* (001)-oriented tetragonal barium peroxide surface, 3.5 Å thick film: GGA-PBE surface energy 0.25 J/m2
* LuScSbBi [R3m, No. 160]: PW91 calculated band gap 0.00 eV
* Sn2Pb2Si4C5Ge3 [Pm, No. 6]: GGA-PBEsol density of states within about 0.4 eV of the Fermi level 0.202 states/eV per atom, energy of mixing from Sn4Si4C5Ge3 and Pb4Si4C5Ge3 in the Pm structure -15.11 meV/atom
* ZrSi2GeO8 [P2/m]: GGA-PBE electron effective mass 0.63 m_e
* (11-20)-oriented ordered Mg0.75Zn0.25O surface [P3m1, No. 156], 6.4 Å thick film: revPBE electron affinity 2.31 eV
* orthorhombic platinum monogermanide: GGA-PBE volume 16.9 Å³/atom [experiment: volume 16.14 Å³/atom (diffraction)]
* (11-20)-oriented ordered LiAgCl1.5Br0.5 surface [R3m, No. 160], 9.5 Å thick film: revPBE+D3(BJ) calculated band gap 2.65 eV
* Co-Ni-Al compound CoNi2Al3 [P-3m1, No. 164], (10-10) face, 10.5 Å thick film: r²SCAN work function 4.46 eV
* indium gallium telluride InGa5Te6 [Cm, No. 8], nanosheet, 1 ML: r²SCAN+rVV10 calculated band gap 1.80 eV
* (10-10)-oriented Ti2HfCN2 surface [P-3m1, No. 164], 8.0 Å thick film: GGA-PBEsol work function 4.05 eV
* (11-20)-oriented NiAs-type PtSb surface, 8.5 Å thick film: GGA-PBE density of states within about 0.2 eV of the Fermi level 0.436 states/eV per atom
* hafnium tungsten oxide HfWO4 [P4/mmm, No. 123], (101) face, 8.6 Å thick film: GGA-PBE (remark: doubtful: it includes the strain energy of another functional's geometry) surface energy 0.86 J/m2
* ordered MgSn0.25Si0.75N2 [P-4, No. 81], neutral H_i, 32-atom host supercell, chemical potentials taken from the elemental phases: GGA-PBEsol formation energy 2.38 eV
* (0001)-oriented α-quartz beryllium fluoride surface [P3121, No. 152], 5.2 Å thick film: GGA-PBEsol surface energy 0.87 J/m2
* In2NAs [R3m, No. 160]: GGA-PBE density of states within about 0.4 eV of the Fermi level 0.176 states/eV per atom
* ordered PdGe0.5Si0.5 [Pmn21, No. 31]: GGA-PBE volume 15.8 Å³/atom